Simulation summary

trigonal platinum disulphide (space group P-3m1), (0001)-plane biaxial strain: +2% / PBE+D3(BJ) / strain perpendicular to the (0001) plane -2.921 %
CsCl-type LiPb / r2SCAN+rVV10 (remark: doubtful; without LO-TO splitting) / highest Γ-point phonon frequency 334 cm^-1
tetragonal K₂PbSnCl₆ (space group P4/mmm) / HSE06@PBE / calculated Eg (direct) 1.749 eV
rhombohedral LiSbOSe (space group R3m) / PBEsol / harmonic mean of the directional hole effective masses 0.569 m_e
monoclinic Ga₃As₂Sb (space group P2/m) / PBEsol / density of states within about 0.4 eV of the Fermi energy 0.495 states/eV per atom
tetragonal BaPbSn₂O₆ (space group P4/mmm), +0.8% axial strain in the [110] direction / MACE-MPA-0 (machine-learned potential) / energy difference ΔE with respect to the unstrained lattice 0.568 meV/atom / applied uniaxial stress (σ > 0 for tension) 1.583 GPa
NaSbSeTe (space group R3m) / PET-MAD-S 1.6 (machine-learned potential) (remark: without LO-TO splitting) / highest Γ-point phonon frequency 174 cm^-1
Al3Fe (space group Pm-3m) / PBE (remark: doubtful) / length of lattice vector a 3.795 Å / density ρ 4.155 g/cc / avg. NN distance rNN 2.684 Å / min. Fe–1NN distance 2.684 Å / maximum distance from Fe to its first-shell neighbors 2.684 Å [observed: Al3Fe (C2/m): density = 3.89 g/cm³]
hcp palladium / BLYP / density of states within about 0.2 eV of the Fermi energy 2.509 states/eV per atom / average vF 2.175 10⁵ m/s
alpha-quartz silicon(IV) oxide (space group P3₂21) / vdW-DF-C09 (remark: doubtful: it includes the strain energy of another functional's geometry) / total-energy difference E − E_P21 -55.10 meV/atom
orthorhombic AlB₂P₃ (space group Cmcm), P = 2 GPa / rev-vdW-DF2 / maximum distance from B to its first-shell neighbors 1.906 Å / volume change -6.368 %
monoclinic Pb₂OF₅ (space group C2/m) / SevenNet-0 (machine-learned potential) / B0 36 GPa
cubic Pb₂TiSiO₆ (space group Fm-3m) / PBE / E_f -2.1 eV per atom
monoclinic ordered PbS₀.₂₅Se₀.₂₅Te₀.₅ (space group Pm) / rVV10 (remark: doubtful) / electron effective mass m* 0.66 m_e
Mg2Zn2SeTe3 (space group Fmm2), -1% uniaxial strain along [100] / PBEsol / calculated bandgap 1.4 eV
monoclinic Li₅AgCl₆ (space group C2/m) / revPBE+D3 / calculated bandgap 3.8 eV
tetragonal TaVO₅ (space group I4mm), P = 16 GPa / PET-OMAD-S (machine-learned potential) / mean atomic volume 15 Å^3/atom [observed: TaVO5 (Pnma) at ambient pressure: volume = 16.19 Å³/atom (diffraction)]
monoclinic ordered TiSi₀.₇₅Ge₀.₂₅ (space group P2/m), -0.75% axial strain in the [100] direction / PBE / length of lattice vector a 4.332 Å / lattice parameter b 3.661 Å / c-axis length 7.607 Å / density ρ 4.807 g/cc / avg. NN distance rNN 2.626 Å / min. Si–1NN distance 2.602 Å
TiSnO4 (space group Pmn21) / PBEsol / length of lattice vector a 3.077 Å / lattice parameter b 9.392 Å / c-axis length 4.685 Å / density ρ 5.656 g/cc / avg. NN distance rNN 1.990 Å
tetragonal ordered Ta₀.₅Nb₀.₅S₄ (space group P422) / TPSS / mean atomic volume 19 Å^3/atom
trigonal HgCd₂STe₂ (space group P3m1) / PET-OMat-S (machine-learned potential) / elastic constant C44 12.71 GPa / Voigt-Reuss-Hill Poisson ratio ν_VRH 0.335 / longitudinal wave velocity of the polycrystalline aggregate 3.075 km/s / shear sound speed (polycrystalline) 1.533 km/s / θD from the mean sound velocity 159.7 K
Cu4TiS4 (space group I-42m) / optB88-vdW (remark: doubtful: it includes the strain energy of another functional's geometry) / E_f -0.7 eV per atom
orthorhombic ordered Hf₀.₂₅Zr₀.₇₅O₂ (space group Amm2), (001)-plane biaxial strain: +3% / PET-MAD-S 1.6 (machine-learned potential) / energy difference ΔE with respect to the unstrained lattice 34.46 meV/atom / average in-plane normal stress (+ tensile, − compressive) 15.63 GPa
hexagonal NbWMo₂Se₈ (space group P-6m2) / GFN1-xTB (tight binding) (remark: doubtful: it relaxed to a cell whose proportions differ from the given one's by over 8%) / density of states within about 0.4 eV of the Fermi energy 0.338 states/eV per atom
trigonal Sc₆TeSe₅ (space group P3m1) / optB88-vdW / lowest ω_opt(Γ) (< 0 if imaginary) 36.53 cm^-1
rhombohedral Li₂Co₃TaO₈ (space group R-3m) / PBE / calculated Eg (direct) 1.020 eV
tetragonal RbYHf₂O₆ (space group P4/mmm) / HSE06@PBE / calculated bandgap 4.8 eV
tetragonal Na₂La₂Ti₃O₁₀ (space group I4/mmm) / r²SCAN / calculated Eg (direct) 2.667 eV [observed: band gap = 3.5 eV (powder)]
orthorhombic ordered W₂Si₀.₅Ge₂.₅ (space group Imm2) / r²SCAN / mean atomic volume 20 Å^3/atom
AgCu2Co (space group P-6m2) / EAM (force field) / elastic constant C44 26.31 GPa / Voigt-Reuss-Hill Poisson ratio ν_VRH 0.382 / longitudinal wave velocity of the polycrystalline aggregate 4.208 km/s / shear sound speed (polycrystalline) 1.836 km/s / θD from the mean sound velocity 260.5 K
monoclinic Pt₂NiCu₃ (space group Cm), (001)-plane biaxial strain: -3% / PBEsol / length of lattice vector a 12.87 Å / lattice parameter b 2.587 Å / c-axis length 4.500 Å / density ρ 14.65 g/cc / avg. NN distance rNN 2.470 Å / min. Ni–1NN distance 2.440 Å
orthorhombic W₂MoSi₆ (space group C222), (001)-plane biaxial strain: +3% / PBE / lowest ω_opt(Γ) (< 0 if imaginary) 140.0 cm^-1